First-principles data

We ran r²SCAN on AlLu3N [No. 221] and found that its incompressibility is 106 GPa.
We ran r²SCAN+rVV10 on SnCeSe4 [No. 44] and found that its formation energy from the elements is -1.10 eV per atom.
We ran r²SCAN on Cu2B2O5 [No. 2] and found that its average volume per atom is 9.8 Å³/atom.
When AuNiNa2O4 [No. 13] is calculated with r²SCAN+rVV10, the average volume per atom is 12.1 Å³/atom.
When Na2Mn5Ge2O10 [C2] is calculated with r²SCAN+U, by a search for non-collinear orders, the net moment μ_net with unconstrained spin directions is 2.78 μB per formula unit.
We ran r²SCAN+rVV10 on CrMg2AsSe [No. 129] and found that its mass density is 4.53 g cm⁻³, its decomposition energy ΔE_d (compound minus competing phases) is 57 meV per atom and its crystal binding energy relative to isolated atoms is 3.48 eV per atom.
We ran r²SCAN on Gd2MgZn [Fm-3m] and found that its average volume per atom is 25.3 Å³/atom.
When K3AlZrBr10 [P1] is calculated with r²SCAN, the mass density is 2.90 g cm⁻³, the decomposition energy ΔE_d (compound minus competing phases) is 26 meV per atom and the crystal binding energy relative to isolated atoms is 3.39 eV per atom.
When TlCuF3 [P4/mmm] is calculated with r²SCAN, the highest magnetic moment on any atom is 0.87 Bohr magnetons, the saturation magnetization is 0.17 T and the energetic preference for ferromagnetism over the lowest-lying alternative ordering is 4 meV per magnetic atom.
When Mo2LiO4 [No. 14] is calculated with r²SCAN, the net spin moment is 0.00 μ_B/atom.
We ran r²SCAN+rVV10 on ordered Rb0.5Na0.5InTe2 [No. 82] and found that its average volume per atom is 38.1 Å³/atom.
When FeCa4O5 [No. 139] is calculated with r²SCAN+U, the formation energy from the elements is -2.89 eV per atom.
We ran r²SCAN on Os2UB2 [No. 139] and found that its highest magnetic moment on any atom is 2.01 Bohr magnetons, its saturation magnetization is 0.34 T, its unsigned degree of spin polarisation at E_F is 24 % and its energetic preference for ferromagnetism over the lowest-lying alternative ordering is 89 meV per magnetic atom.
When Tl2SeO3 [No. 36] is calculated with r²SCAN, the mass density is 6.93 g cm⁻³, the decomposition energy ΔE_d (compound minus competing phases) is 38 meV per atom and the crystal binding energy relative to isolated atoms is 3.41 eV per atom.
When GaCsHP3O10 [No. 13] is calculated with r²SCAN, the net spin moment is 0.00 μ_B/atom.
We ran PBE on YFeNi [P4/nmm] and found that its mass density is 6.32 g cm⁻³, its decomposition energy ΔE_d (compound minus competing phases) is 262 meV per atom, its crystal binding energy relative to isolated atoms is 4.65 eV per atom and its density of states at the Fermi energy is 1.30 per eV per atom.
We ran the RPA on formation and cohesion (on PBEsol's orbitals) on Ga2Ni2La [No. 139] and found that its E_f (RPA) is -0.54 eV per atom.
When Pb2Pd3S2 [No. 65] is calculated with PBE, the formation energy from the elements is -0.30 eV per atom.
We ran DD-r²SCANH on stishovite (SiO2) and found that its calculated VBM–CBM gap is 10.11 eV. Measurements on it find an optical gap of 8.75 eV (single crystal, 290 K, optical absorption threshold).
When B4Se3S3I2 [P63/m] (no spin) is calculated with r²SCAN+rVV10, the formation energy from the elements is -0.24 eV per atom.
We ran r²SCAN on Co6ScLuB4 [No. 191] (no spin) and found that its incompressibility is 235 GPa.
We ran r²SCAN on Ni4Fe3As4 [No. 121] and found that its formation energy from the elements is -0.16 eV per atom.
When MnKO4 [No. 81] is calculated with PBE, the average volume per atom is 17.9 Å³/atom. Measurements on MnKO4 (Pnma) find a volume of 16.20 Å³/atom (diffraction).
We ran r²SCAN on LiMnTe2 [I41/amd] and found that its net spin moment is 1.00 μ_B/atom.